DFT results

Ga5H9 (gallium hydride) in I4mm / HSE06+D3 (remark: doubtful: two programs disagree under rev-vdW-DF2) / lattice constant a 8.806 Å / lattice parameter c 6.269 Å
intermetallic TaRu2Al5 in I4/mmm, at 6 GPa / DFT (r2SCAN) / lattice constant a 4.080 Å / lattice parameter c 13.73 Å / mass density 7.526 g/cm3 / average nearest-neighbor distance 2.540 Å / ⟨d⟩ from the Ru site to its 12 NNs 2.643 Å
TiV2NiSi2 in R-3m, -1.5% biaxial strain in the (0001) plane / DFT (r2SCAN) / lattice constant a 3.669 Å / lattice parameter c 23.59 Å / mass density 4.792 g/cm3 / average nearest-neighbor distance 2.416 Å / shortest Ti nearest-neighbour distance 2.617 Å / longest Ti–neighbour distance in the first coordination sphere 2.888 Å
C5H6N2O4 in P-1, +1% biaxial strain in the (010) plane / HSE06+D3 / lattice constant a 3.687 Å / unit-cell parameter b 9.763 Å / lattice parameter c 10.29 Å / mass density 1.609 g/cm3 / average nearest-neighbor distance 1.105 Å / shortest O nearest-neighbour distance 0.989 Å
Ni8N (nickel nitride) in Fm-3m, no spin / DFT (PBEsol) / lattice constant a 7.113 Å / mass density 8.925 g/cm3 / average nearest-neighbor distance 1.982 Å; vs measured: Ni8N (Fm-3m): a = 7.25 Å (film, electron diffraction)
HfSSe in C2/m, at 3 GPa / r²SCAN+D3(BJ) / lattice constant a 23.89 Å / unit-cell parameter b 3.637 Å / lattice parameter c 6.286 Å / mass density 7.266 g/cm3 / average nearest-neighbor distance 2.558 Å / shortest Se nearest-neighbour distance 2.635 Å
Zr2HfPdSi4 (zirconium hafnium palladium silicide) in Pm, +2.4% uniaxial strain along [100] / DFT (r2SCAN) / lattice constant a 5.279 Å / unit-cell parameter b 3.720 Å / lattice parameter c 7.009 Å / mass density 7.003 g/cm3 / average nearest-neighbor distance 2.556 Å / shortest Zr nearest-neighbour distance 2.715 Å
intermetallic ZrPdAg in I4mm / DFT (r2SCAN) / lattice constant a 3.508 Å / lattice parameter c 8.767 Å / mass density 9.404 g/cm3 / average nearest-neighbor distance 2.831 Å
intermetallic Ga2Mg5Bi in I4/mmm, +0.8% biaxial strain in the (001) plane / DFT (r2SCAN) / lattice constant a 6.353 Å / lattice parameter c 8.591 Å / mass density 4.501 g/cm3 / average nearest-neighbor distance 3.108 Å / shortest Mg nearest-neighbour distance 3.108 Å / longest Mg–neighbour distance in the first coordination sphere 3.177 Å
ZrSn3S5Te3 in P3m1, at 0.5 GPa / r²SCAN+D3(BJ) / lattice constant a 3.792 Å / lattice parameter c 24.90 Å / mass density 5.305 g/cm3 / average nearest-neighbor distance 2.671 Å / shortest Zr nearest-neighbour distance 2.549 Å / longest Zr–neighbour distance in the first coordination sphere 2.549 Å
Cs3K2AgSb2 (cesium potassium silver antimonide) in R-3m, -3.6% biaxial strain in the (10-10) plane / hybrid DFT (HSE06) / lattice constant a 6.352 Å / lattice parameter c 28.67 Å / mass density 4.249 g/cm3 / average nearest-neighbor distance 3.271 Å / shortest Cs nearest-neighbour distance 3.654 Å / longest Cs–neighbour distance in the first coordination sphere 4.508 Å
high-temperature tetragonal La2NiO4, +1% biaxial strain in the (001) plane / DFT (r2SCAN) / lattice constant a 3.923 Å / lattice parameter c 12.39 Å / mass density 6.973 g/cm3 / average nearest-neighbor distance 2.129 Å / shortest O nearest-neighbour distance 1.962 Å / longest O–neighbour distance in the first coordination sphere 2.310 Å; vs measured: unstrained La2NiO4 (Fmmm): density 7.02 g/cm³ (powder, 298 K, from literature cell parameters, X-ray density); unstrained La2NiO4 (K2MgF4 type, I4/mmm): a = 3.855, c = 12.652 Å
intermetallic YRu2Cd3 in P6/mmm, at 10 GPa / DFT (r2SCAN) / lattice constant a 5.313 Å / lattice parameter c 4.535 Å / mass density 9.412 g/cm3 / average nearest-neighbor distance 2.752 Å / shortest Y nearest-neighbour distance 3.067 Å / longest Y–neighbour distance in the first coordination sphere 3.067 Å
C4H5NO4S in P-1 / rVV10 / lattice constant a 6.324 Å / unit-cell parameter b 7.315 Å / lattice parameter c 7.550 Å / mass density 1.820 g/cm3 / average nearest-neighbor distance 1.217 Å; vs measured: a = 6.331, b = 7.472, c = 7.715 Å (150 K, X-ray diffraction, on the paper's own axes)
Ni7Ge (nickel germanide) in P-6m2, +1.2% biaxial strain in the (0001) plane / DFT (PBEsol) / lattice constant a 4.998 Å / lattice parameter c 4.007 Å / mass density 9.263 g/cm3 / average nearest-neighbor distance 2.464 Å / shortest Ge nearest-neighbour distance 2.482 Å / longest Ge–neighbour distance in the first coordination sphere 2.499 Å
Cu2ZnSiS2Se2 in Fmm2, at 12 GPa / hybrid DFT (HSE06) / lattice constant a 7.240 Å / unit-cell parameter b 7.418 Å / lattice parameter c 10.43 Å / mass density 5.249 g/cm3 / average nearest-neighbor distance 2.177 Å / shortest Zn nearest-neighbour distance 2.288 Å
Sr2Si3O8 in C2/m / hybrid DFT (HSE06) / lattice constant a 11.65 Å / unit-cell parameter b 5.669 Å / lattice parameter c 4.707 Å / mass density 4.387 g/cm3 / average nearest-neighbor distance 1.850 Å / angle β between the conventional lattice vectors a and c 109.4 degrees
intermetallic Pd4Cd3Ag2 in Immm / DFT (r2SCAN) / lattice constant a 3.952 Å / unit-cell parameter b 8.669 Å / lattice parameter c 8.887 Å / mass density 10.67 g/cm3 / average nearest-neighbor distance 2.838 Å
SbTeSe4 in C2/c / r²SCAN+D3(BJ) / lattice constant a 13.43 Å / unit-cell parameter b 7.773 Å / lattice parameter c 12.56 Å / mass density 5.824 g/cm3 / average nearest-neighbor distance 2.791 Å / angle β between the conventional lattice vectors a and c 100.4 degrees
Li4MnVP3O12 in P1 / DFT (r2SCAN) / lattice constant a 8.357 Å / unit-cell parameter b 8.370 Å / lattice parameter c 9.084 Å / mass density 2.970 g/cm3 / average nearest-neighbor distance 1.657 Å
NbC (niobium carbide) in P-6m2, +0.8% uniaxial strain along [0001] / DFT (r2SCAN) / lattice constant a 3.053 Å / lattice parameter c 2.885 Å / mass density 7.479 g/cm3 / average nearest-neighbor distance 2.278 Å / shortest C nearest-neighbour distance 2.278 Å / longest C–neighbour distance in the first coordination sphere 2.278 Å; vs measured: unstrained NbC (cubic, Fm-3m): density 7.82 g/cm³ (298 K)
GeIBr2 in C2/m, at 2 GPa / HSE06+D3 / lattice constant a 6.744 Å / unit-cell parameter b 11.21 Å / lattice parameter c 7.588 Å / mass density 4.429 g/cm3 / average nearest-neighbor distance 2.333 Å / shortest Ge nearest-neighbour distance 2.286 Å
intermetallic Rh5Pt4 in I4/mmm / DFT (r2SCAN) / lattice constant a 8.208 Å / lattice parameter c 3.863 Å / mass density 16.52 g/cm3 / average nearest-neighbor distance 2.703 Å / shortest Rh nearest-neighbour distance 2.665 Å / longest Rh–neighbour distance in the first coordination sphere 2.772 Å
In3Al2P2Sb3 in R3m / DFT (r2SCAN) / lattice constant a 4.346 Å / lattice parameter c 53.16 Å / mass density 4.730 g/cm3 / average nearest-neighbor distance 2.587 Å / shortest Al nearest-neighbour distance 2.362 Å / longest Al–neighbour distance in the first coordination sphere 2.666 Å